First-principles data

1. Ti4S5Te3 (space group P3m1): r2SCAN+D3(BJ) density of electronic states g(E) within roughly 0.4 eV on either side of the Fermi level 0.454 states/eV per atom
2. WNbO4 (space group I41md): rMGGAC density of electronic states g(E) within roughly 0.4 eV on either side of the Fermi level 0.319 states/eV per atom
3. CrBi4Te7 (space group C2/m), +1.6% biaxial strain in the (010) plane: r²SCAN density of electronic states g(E) within roughly 0.4 eV on either side of the Fermi level 0.171 states/eV per atom, electron spin polarization in an energy window around EF 85.27 %, largest single-site spin moment (m_max) 3.847 Bohr magnetons, elastic strain energy 2.421 meV atom⁻¹, direction-averaged in-plane stress σip (positive for tension) 0.679 GPa
4. CrRhPtPd (space group P4mm), +3% biaxial strain in the (100) plane, other dimensions held: GGA-PBEsol density of electronic states g(E) within roughly 0.4 eV on either side of the Fermi level 1.056 states/eV per atom, largest single-site spin moment (m_max) 1.918 Bohr magnetons, elastic strain energy 39.65 meV atom⁻¹, direction-averaged in-plane stress σip (positive for tension) 14.07 GPa
5. C20H16Br4FeS8Se8 (space group P-1): LDA density of electronic states g(E) within roughly 0.4 eV on either side of the Fermi level 0.118 states/eV per atom, electron spin polarization in an energy window around EF -40.92 %, largest single-site spin moment (m_max) 3.490 Bohr magnetons
6. Ti3HfMn4 (space group Fmmm), on the lattice of Ti3TaMn4: HSE06 (remark: doubtful: the average over energy may be far from the value at the Fermi level itself, and can even change the other way) density of electronic states g(E) within roughly 0.4 eV on either side of the Fermi level 1.038 states/eV per atom
7. CoRhNi10 (space group I4/mmm), +1.5% shear strain between [001] and [110]: r²SCAN density of electronic states g(E) within roughly 0.4 eV on either side of the Fermi level 1.067 states/eV per atom, electron spin polarization in an energy window around EF -74.05 %, largest single-site spin moment (m_max) 2.117 Bohr magnetons, elastic strain energy 1.133 meV atom⁻¹, τ_shear 2.202 GPa
8. WSnS4 (space group Pmmn): rev-vdW-DF2 density of electronic states g(E) within roughly 0.4 eV on either side of the Fermi level 0.374 states/eV per atom
9. HfZr2NbTe8 (space group P2/m): rVV10 density of electronic states g(E) within roughly 0.4 eV on either side of the Fermi level 0.492 states/eV per atom, VRH shear modulus G 20.56 GPa, modulus of elasticity (Hill average) 50.61 GPa, VRH Poisson's ratio 0.231
10. Ge5Si4C3 (space group Pm), +3.6% shear strain between [001] and [010]: MS2 density of electronic states g(E) within roughly 0.4 eV on either side of the Fermi level 0.063 states/eV per atom
11. UWB4 (space group Cmmm): GGA-PBEsol (remark: doubtful: the average over energy may be far from the value at the Fermi level itself, and can even change the other way) density of electronic states g(E) within roughly 0.4 eV on either side of the Fermi level 0.797 states/eV per atom
12. In4CuO7 (space group C2/m), at 16 GPa: r²SCAN density of electronic states g(E) within roughly 0.4 eV on either side of the Fermi level 0.060 states/eV per atom
13. Hf3C2Sb (space group P63/mmc): AM05 density of electronic states g(E) within roughly 0.4 eV on either side of the Fermi level 0.330 states/eV per atom
14. RhNiPt2Al4 (space group Imm2), -0.8% uniaxial strain along [010]: HSE06 density of electronic states g(E) within roughly 0.4 eV on either side of the Fermi level 0.318 states/eV per atom
15. AgCuHgGeSe4 (space group Ama2), +1.2% uniaxial strain along [100]: HSE06 density of electronic states g(E) within roughly 0.4 eV on either side of the Fermi level 0.281 states/eV per atom
16. NbW3S5Te3 (space group P3m1): r²SCAN density of electronic states g(E) within roughly 0.4 eV on either side of the Fermi level 0.270 states/eV per atom
17. IrP (iridium monophosphide) (space group Pnma): r²SCAN density of electronic states g(E) within roughly 0.4 eV on either side of the Fermi level 0.350 states/eV per atom
18. TiZrN2 (space group C2/m), on the lattice of HfZrN2: LDA density of electronic states g(E) within roughly 0.4 eV on either side of the Fermi level 0.417 states/eV per atom
19. TiCo6Ge6 (space group P6/mmm): optB86b-vdW density of electronic states g(E) within roughly 0.4 eV on either side of the Fermi level 0.771 states/eV per atom
20. YZn2AlGa (space group P2221): r2SCAN-L density of electronic states g(E) within roughly 0.4 eV on either side of the Fermi level 0.246 states/eV per atom
21. NbS2 (niobium disulfide) (space group P-6m2), +1.5% shear strain between [11-20] and [1-100]: vdW-DF density of electronic states g(E) within roughly 0.4 eV on either side of the Fermi level 0.720 states/eV per atom
22. ScMn6Al2Ge4 (space group P-6m2), spins ferromagnetic: GGA-PBEsol density of electronic states g(E) within roughly 0.4 eV on either side of the Fermi level 0.791 states/eV per atom, electron spin polarization in an energy window around EF 34.74 %, largest single-site spin moment (m_max) 1.694 Bohr magnetons
23. La4Bi3Te (space group Pmmm): rVV10 density of electronic states g(E) within roughly 0.4 eV on either side of the Fermi level 0.391 states/eV per atom
24. ScICl (space group C2/m): HSE06+D3(BJ) density of electronic states g(E) within roughly 0.4 eV on either side of the Fermi level 0.558 states/eV per atom
25. Y4Sn3Si5 (space group C2): r²SCAN density of electronic states g(E) within roughly 0.4 eV on either side of the Fermi level 0.386 states/eV per atom
26. TaNbCo (space group P4/nbm): GGA-PBEsol density of electronic states g(E) within roughly 0.4 eV on either side of the Fermi level 0.959 states/eV per atom
27. Sr2LaFe3O9 (space group P-3m1): GGA-PBEsol density of electronic states g(E) within roughly 0.4 eV on either side of the Fermi level 0.327 states/eV per atom, electron spin polarization in an energy window around EF -50.89 %, largest single-site spin moment (m_max) 2.684 Bohr magnetons [observed: Sr2LaFe3O9 (P-3c1): ordered moment = 2.53 μB (for Fe, 5 K, neutron powder diffraction)]
28. cubic palladium diselenide, at 6 GPa: GGA-PBEsol density of electronic states g(E) within roughly 0.4 eV on either side of the Fermi level 0.545 states/eV per atom
29. Nb3AlN2 (space group P63/mmc), -3% biaxial strain in the (0001) plane, other dimensions held: HISS density of electronic states g(E) within roughly 0.4 eV on either side of the Fermi level 0.473 states/eV per atom, elastic strain energy 35.34 meV atom⁻¹, direction-averaged in-plane stress σip (positive for tension) -12.98 GPa
30. MgIrAgIn (space group P-42m): vdW-DF-cx density of electronic states g(E) within roughly 0.4 eV on either side of the Fermi level 0.358 states/eV per atom
31. Ti6Co5Ir (space group Immm): GGA-PBEsol density of electronic states g(E) within roughly 0.4 eV on either side of the Fermi level 1.067 states/eV per atom, electron spin polarization in an energy window around EF 16.50 %, largest single-site spin moment (m_max) 0.952 Bohr magnetons
32. ZrNbC2 (space group P-3m1): vdW-DF-cx density of electronic states g(E) within roughly 0.4 eV on either side of the Fermi level 0.286 states/eV per atom